Calculated properties

Formula	Symmetry	System	observed	Method	Remark	Ionization potential [eV]
Ba2 O4 Si1	P2_1/m	(010) slab, film thickness 11.4 Å	-	HSE06	-	6.18
S4 Sn1 Zr1	-	neutral tin-on-zirconium antisite defect in a sheet, 36-atom host supercell	-	HSE12s	-	7.44
BiTe2Br4	P-1	sheet, 2 layers	-	LDA	-	6.75
Pb1 S2	Pnnm	(100) slab, film thickness 10.8 Å	-	PBEsol	-	4.54
Cu1 In1 S2	-	film, in (010) orientation,, ~8 Å thick, indexed on the ordered crystal's axes, outermost S replaced by Te	-	r2SCAN	-	5.33
Bi1 La1 O3	Pnma	(100) slab, film thickness 6.5 Å	-	r2SCAN	-	5.57
KMnSbI6	P312	(11-20) surface, 3.8 Å film	-	HSE06	doubtful: a label or description may not fit the structure that was computed	6.76
Ag1 La1 Se3 Sr1	P2_1/m	(100) slab, film thickness 22.9 Å	-	WC	-	4.94
Co1 F6 Sn1	R-3	(10-10) slab, film thickness 4.5 Å	-	HSE06	-	7.77
Br2 Cl2 Mg1 Rb2	I4/mmm	(001) slab, film thickness 8.4 Å	-	optPBE-vdW	-	6.28
Si1 Te2	P2_1/c	ultrathin sheet, layer count 1	-	rVV10	-	5.14
CdZnSSe	Pmn21	(100) surface, 4.0 Å film	-	HISS	-	7.06
Sn3GeSi2	Cm	(010) surface, 4.2 Å film, hydrogen-capped	-	PBEsol	-	4.91
Li3ClI2	Imm2	(100) surface, 6.4 Å film	-	BEEF-vdW	-	6.61
SrWO4	Cmc21	(110) surface, 3.7 Å film	-	HSE06	-	7.54
Pt1 Se2	R-3m	ultrathin sheet, layer count 1	-	HSE06+D3	-	6.06
C2 Mg1	P4_2/mnm	(110) slab, film thickness 8.3 Å	-	MGGAC	-	6.81
S2 Sn1 Sr1	P2_1/m	(010) slab, film thickness 4.1 Å	-	PBEsol+D3(BJ)	-	4.20
Ge1 In1 Sb1 Te4	R3m	ultrathin sheet, layer count 1	-	optPBE-vdW	doubtful	5.51
In3 Sc1 Se6 Y2	C2/m	(010) slab, film thickness 12.0 Å	-	HISS	-	4.29
O3 Te1	C2/m	ultrathin sheet, 3 monolayers	-	LDA	-	9.42
Pd1 S1	P4_2/mmc	(101) slab, film thickness 15.1 Å	-	HSE06	-	6.16
Al1 In1 S3	Cmc2_1	ultrathin sheet, layer count 1	-	r²SCAN+rVV10	-	7.24
CaF2	Fm-3m	(311) surface, 16.3 Å film	CaF2 (Fm-3m): ionisation energy 11.96 eV (printed as work function, counted from valence band top)	r²SCAN+D4	-	7.67
S4 Te1 Zr1	C2/m	ultrathin sheet, 2 monolayers	-	r²SCAN+D3(BJ)	-	6.08
Al1 Ca1 H1 Si1	P3m1	(11-20) slab, film thickness 8.2 Å	-	HSE06	-	4.44
Ge3 S1 Se1 Te1	Cm	(010) slab, film thickness 5.9 Å	-	LDA	-	4.91
Cs2 S4 Sn2 Sr1	C2/m	(110) slab, film thickness 7.9 Å	-	LDA	-	4.31
ilmenite-type CaSnO3	-	(11-20) slab, film thickness 8.3 Å	CaSnO3 (Pnma): ionisation energy 8.207 eV (film, 17 nm, in situ UPS)	BLYP	-	5.83
Ac1 Cs1 S2	R-3m	(11-20) slab, film thickness 8.9 Å	-	HSE06	-	4.65
Cd1 Pb5 S6	P-3m1	(10-10) slab, film thickness 10.7 Å	-	LDA	-	5.13
Cd1 Pb3 Sn1 Te5	Cm	(010) slab, film thickness 4.5 Å	-	r2SCAN	-	5.11